{"compound": "La4Ni2Al5", "space_group": "P2/m, #10", "method": "r2SCAN", "volume [Å³/atom]": 24}
{"compound": "Pr4Mg5Ge6", "space_group": "Cmc21", "method": "r2SCAN", "volume [Å³/atom]": 24}
{"compound": "Na2NpHfS4", "space_group": "P2/m", "method": "r2SCAN", "volume [Å³/atom]": 22}
{"compound": "Ni6Sn2Si", "space_group": "P-62m, #189", "method": "r2SCAN", "volume [Å³/atom]": 13}
{"compound": "RbCdGaF6", "space_group": "Imma", "method": "r2SCAN", "volume [Å³/atom]": 16}
{"compound": "Rb3K3CrBr8", "space_group": "C2/m", "method": "r2SCAN+U+rVV10", "volume [Å³/atom]": 38}
{"compound": "LaYRh2Ga2", "space_group": "P-3m1", "method": "r2SCAN", "volume [Å³/atom]": 21}
{"compound": "SrCa2AsCl3", "space_group": "P4/mmm", "method": "r2SCAN+rVV10", "volume [Å³/atom]": 28}
{"compound": "Cs4TlBr6", "space_group": "R-3, #148", "method": "r2SCAN+rVV10", "volume [Å³/atom]": 42}
{"compound": "Ba2PdAgSb2", "space_group": "P-6m2, #187", "method": "r2SCAN+rVV10", "volume [Å³/atom]": 30}
{"compound": "PbAl2Ti2O8", "space_group": "P-3, #147", "method": "r2SCAN", "volume [Å³/atom]": 15}
{"compound": "La8GeSb3Te4", "space_group": "R-3m, #166", "method": "r2SCAN+rVV10", "volume [Å³/atom]": 34}
{"compound": "C12H36Cl2P4W", "space_group": "I-42m, #121", "method": "r2SCAN+rVV10", "volume [Å³/atom]": 10}
{"compound": "AuCu3-type YSn3", "space_group": "Pm-3m, #221", "method": "r2SCAN", "volume [Å³/atom]": 26}
{"compound": "Cu5GaP", "space_group": "P4/mmm, #123", "method": "r2SCAN", "volume [Å³/atom]": 13}
{"compound": "ordered Ba0.2Sr0.8S", "space_group": "Immm, #71", "method": "r2SCAN+rVV10", "volume [Å³/atom]": 28}
{"compound": "RbSr3Br7", "space_group": "C2/m, #12", "method": "r2SCAN+rVV10", "volume [Å³/atom]": 35}
{"compound": "YMgInSn", "space_group": "Pmmm, #47", "method": "r2SCAN", "volume [Å³/atom]": 24}
{"compound": "HfNbGa6", "space_group": "P4/mmm, #123", "method": "r2SCAN", "volume [Å³/atom]": 16}
{"compound": "Sr2Au3Zn4In", "space_group": "P-4m2, #115", "method": "r2SCAN", "volume [Å³/atom]": 22}
{"compound": "LiCeSnBr6", "space_group": "P-31c, #163", "method": "r2SCAN+U", "volume [Å³/atom]": 32}
{"compound": "Sc4Mg5Pd2", "space_group": "P2/m", "method": "r2SCAN", "volume [Å³/atom]": 22}
{"compound": "Sr2MnO3F", "space_group": "P4/nmm, #129", "method": "r2SCAN+U", "volume [Å³/atom]": 14}
{"compound": "TiNb2Pt", "space_group": "P42/mmc", "method": "r2SCAN", "volume [Å³/atom]": 17}
{"compound": "Sr3Al2VO9", "space_group": "P-3m1, #164", "method": "r2SCAN", "volume [Å³/atom]": 11}
{"compound": "AlIr2O6", "space_group": "P321", "method": "r2SCAN", "volume [Å³/atom]": 10}
{"compound": "HgIF", "space_group": "P21/m", "method": "r2SCAN+rVV10", "volume [Å³/atom]": 26}
{"compound": "Ag2UV2Se6", "space_group": "C2/m, #12", "method": "r2SCAN", "volume [Å³/atom]": 23}
{"compound": "Mg3Au3Ga2", "space_group": "C2/m, #12", "method": "r2SCAN", "volume [Å³/atom]": 18}
{"compound": "Pd6Pt2Al", "space_group": "C2/m, #12", "method": "r2SCAN", "volume [Å³/atom]": 15}
{"compound": "WB2", "space_group": "Pmmn", "measured": "WB2 (P6/mmm): volume 8.03 Å³/atom (diffraction)", "method": "r2SCAN", "volume [Å³/atom]": 10}
{"compound": "PrCu3Ru4O12", "space_group": "Im-3, #204", "method": "r2SCAN", "volume [Å³/atom]": 10}